{"formula": "SrCaRu2O6", "sg": "I-42m, no. 121", "xc": "GGA-PBE", "length of lattice vector a [angstrom]": 5.494, "unit-cell edge length c [angstrom]": 8.003, "crystallographic density Dx [g/cc]": 5.854, "mean nearest-neighbor separation [angstrom]": 2.097}
{"formula": "MgZnSi2N4", "sg": "Pc, no. 7", "xc": "GGA-PBEsol", "length of lattice vector a [angstrom]": 5.013, "b lattice parameter [angstrom]": 5.254, "unit-cell edge length c [angstrom]": 8.082, "crystallographic density Dx [g/cc]": 4.010, "mean nearest-neighbor separation [angstrom]": 1.820, "conventional-cell β [°]": 128.2}
{"formula": "Ba3SrTa2O9", "sg": "P-3m1", "case": "-1.6% biaxial strain in the (11-20) plane", "xc": "GGA-PBEsol", "length of lattice vector a [angstrom]": 5.856, "unit-cell edge length c [angstrom]": 7.499, "crystallographic density Dx [g/cc]": 7.394, "mean nearest-neighbor separation [angstrom]": 2.156, "minimum distance from Sr to its nearest neighbors [angstrom]": 2.319, "longest Sr–X distance (X = first-shell neighbor) [angstrom]": 2.357, "experiment": "unstrained Ba3SrTa2O9 (P-3m1): a = 5.95, c = 7.47 Å (powder)"}
{"formula": "TiTaNbRu3", "sg": "Pmm2", "case": "-1.5% biaxial strain in the (001) plane", "xc": "GGA-PBEsol", "length of lattice vector a [angstrom]": 3.003, "b lattice parameter [angstrom]": 6.003, "unit-cell edge length c [angstrom]": 9.893, "crystallographic density Dx [g/cc]": 11.64, "mean nearest-neighbor separation [angstrom]": 2.644, "minimum distance from Ta to its nearest neighbors [angstrom]": 2.627}
{"formula": "cubic lanthanum aluminium oxide", "sg": "Pm-3m, no. 221", "xc": "GGA-PBEsol", "length of lattice vector a [angstrom]": 3.781, "crystallographic density Dx [g/cc]": 6.573, "mean nearest-neighbor separation [angstrom]": 2.047, "minimum distance from Al to its nearest neighbors [angstrom]": 1.890, "longest Al–X distance (X = first-shell neighbor) [angstrom]": 1.890, "experiment": "a = 3.791 Å (cubic perovskite); LaAlO3 (perovskite, R-3c): density 6.532 g/cm³ (from unit-cell volume)"}
{"formula": "Li2AgAl3O6", "sg": "C2/m, no. 12", "case": "biaxially strained by -1.6% in the (001) plane", "xc": "GGA-PBE", "length of lattice vector a [angstrom]": 10.49, "b lattice parameter [angstrom]": 2.828, "unit-cell edge length c [angstrom]": 8.672, "crystallographic density Dx [g/cc]": 4.441, "mean nearest-neighbor separation [angstrom]": 1.989, "minimum distance from Al to its nearest neighbors [angstrom]": 1.871}
{"formula": "VPt2Si3", "sg": "Pmc21", "case": "+1.2% biaxial strain in the (001) plane", "xc": "r²SCAN", "length of lattice vector a [angstrom]": 3.516, "b lattice parameter [angstrom]": 9.203, "unit-cell edge length c [angstrom]": 5.388, "crystallographic density Dx [g/cc]": 10.01, "mean nearest-neighbor separation [angstrom]": 2.438, "minimum distance from Si to its nearest neighbors [angstrom]": 2.385}
{"formula": "GeSi4C", "sg": "P3m1, no. 156", "case": "biaxially strained by +2% in the (0001) plane", "xc": "GGA-PBEsol", "length of lattice vector a [angstrom]": 3.684, "unit-cell edge length c [angstrom]": 8.973, "crystallographic density Dx [g/cc]": 3.101, "mean nearest-neighbor separation [angstrom]": 2.152, "minimum distance from Si to its nearest neighbors [angstrom]": 1.902, "longest Si–X distance (X = first-shell neighbor) [angstrom]": 2.385}
{"formula": "VFe2Al", "sg": "Fm-3m, no. 225", "xc": "GGA-PBEsol", "length of lattice vector a [angstrom]": 5.640, "crystallographic density Dx [g/cc]": 7.021, "mean nearest-neighbor separation [angstrom]": 2.442, "experiment": "a = 5.752 Å (polycrystal, 50 K, neutron powder diffraction)"}
{"formula": "WMoS3Se", "sg": "P3m1, no. 156", "case": "biaxially strained by -1.6% in the (0001) plane", "xc": "PBE+D3(BJ)", "length of lattice vector a [angstrom]": 3.132, "unit-cell edge length c [angstrom]": 24.65, "crystallographic density Dx [g/cc]": 7.217, "mean nearest-neighbor separation [angstrom]": 2.416, "minimum distance from W to its nearest neighbors [angstrom]": 2.396, "longest W–X distance (X = first-shell neighbor) [angstrom]": 2.519}
{"formula": "La3MnBr3", "sg": "Pm-3m", "case": "no spin", "xc": "GGA-PBE", "length of lattice vector a [angstrom]": 6.018, "crystallographic density Dx [g/cc]": 5.420, "mean nearest-neighbor separation [angstrom]": 3.009}
{"formula": "CsK2Ni2F7", "sg": "I4/mmm, no. 139", "xc": "PBE+U", "length of lattice vector a [angstrom]": 4.150, "unit-cell edge length c [angstrom]": 21.68}
{"formula": "Ag3Zn2", "sg": "R-3m", "xc": "GGA-PBE", "length of lattice vector a [angstrom]": 2.911, "unit-cell edge length c [angstrom]": 34.40, "crystallographic density Dx [g/cc]": 8.968, "mean nearest-neighbor separation [angstrom]": 2.798}
{"formula": "NbWTe4", "case": "isolated sheet", "xc": "GGA-PBEsol", "length of lattice vector a [angstrom]": 3.526, "b lattice parameter [angstrom]": 6.112, "mean nearest-neighbor separation [angstrom]": 2.724, "z_max − z_min of the atomic positions [angstrom]": 3.831, "minimum distance from W to its nearest neighbors [angstrom]": 2.706, "longest W–X distance (X = first-shell neighbor) [angstrom]": 2.731}
{"formula": "K2AgVSe4", "sg": "Fddd, no. 70", "xc": "GGA-PBEsol", "length of lattice vector a [angstrom]": 5.871, "b lattice parameter [angstrom]": 13.14, "unit-cell edge length c [angstrom]": 22.82, "crystallographic density Dx [g/cc]": 4.172, "mean nearest-neighbor separation [angstrom]": 2.592, "experiment": "a = 5.972, b = 13.302, c = 23.099 Å (diffraction, on the paper's own axes)"}
{"formula": "Pt2PdNiSi4", "sg": "Pm", "case": "-2.4% biaxial strain in the (100) plane", "xc": "GGA-PBE", "length of lattice vector a [angstrom]": 5.636, "b lattice parameter [angstrom]": 3.458, "unit-cell edge length c [angstrom]": 5.828, "crystallographic density Dx [g/cc]": 9.759, "mean nearest-neighbor separation [angstrom]": 2.375, "minimum distance from Si to its nearest neighbors [angstrom]": 2.341}
{"formula": "cubic perovskite yttrium monoaluminate", "xc": "GGA-PBE", "length of lattice vector a [angstrom]": 3.713, "crystallographic density Dx [g/cc]": 5.317, "mean nearest-neighbor separation [angstrom]": 2.010, "minimum distance from O to its nearest neighbors [angstrom]": 1.856, "longest O–X distance (X = first-shell neighbor) [angstrom]": 1.856, "experiment": "YAlO3 (perovskite, Pnma): density 5.35 g/cm³ (from unit-cell volume)"}
{"formula": "SrCrGe2O7", "sg": "Cmcm", "xc": "PBE+U", "length of lattice vector a [angstrom]": 5.518, "b lattice parameter [angstrom]": 15.69, "unit-cell edge length c [angstrom]": 7.329}
{"formula": "Y2FeIn", "sg": "P63cm", "xc": "GGA-PBE", "length of lattice vector a [angstrom]": 8.111, "unit-cell edge length c [angstrom]": 9.747}
{"formula": "WMoO6", "sg": "P21/m", "case": "+0.75% biaxial strain in the (001) plane", "xc": "rev-vdW-DF2", "length of lattice vector a [angstrom]": 3.869, "b lattice parameter [angstrom]": 3.766, "unit-cell edge length c [angstrom]": 14.05, "crystallographic density Dx [g/cc]": 6.100, "mean nearest-neighbor separation [angstrom]": 1.789, "minimum distance from W to its nearest neighbors [angstrom]": 1.708}
{"formula": "G-phase Zr6Co7Al16", "xc": "GGA-PBE", "length of lattice vector a [angstrom]": 12.04}
{"formula": "cubic zirconium(IV) oxide", "sg": "Fm-3m, no. 225", "case": "P = 7.5 GPa", "xc": "GGA-PBE", "length of lattice vector a [angstrom]": 5.068, "crystallographic density Dx [g/cc]": 6.289, "mean nearest-neighbor separation [angstrom]": 2.194, "minimum distance from O to its nearest neighbors [angstrom]": 2.194, "longest O–X distance (X = first-shell neighbor) [angstrom]": 2.194, "dilatation ΔV/V [%]": -2.941, "experiment": "ZrO2 (cubic, Fm-3m) at ambient pressure: a = 5.11 Å, density 5.9 g/cm³ (stabilised with CaO)"}
{"formula": "Co2PtAl", "sg": "Pmmm", "case": "-0.8% biaxial strain in the (100) plane", "xc": "GGA-PBEsol", "length of lattice vector a [angstrom]": 2.670, "b lattice parameter [angstrom]": 3.567, "unit-cell edge length c [angstrom]": 5.090, "crystallographic density Dx [g/cc]": 11.64, "mean nearest-neighbor separation [angstrom]": 2.488, "minimum distance from Co to its nearest neighbors [angstrom]": 2.434}
{"formula": "Ag3Cu3Sn2", "sg": "Pmm2, no. 25", "xc": "GGA-PBEsol", "length of lattice vector a [angstrom]": 4.490, "b lattice parameter [angstrom]": 5.801, "unit-cell edge length c [angstrom]": 4.957, "crystallographic density Dx [g/cc]": 9.667, "mean nearest-neighbor separation [angstrom]": 2.732, "minimum distance from Sn to its nearest neighbors [angstrom]": 2.708}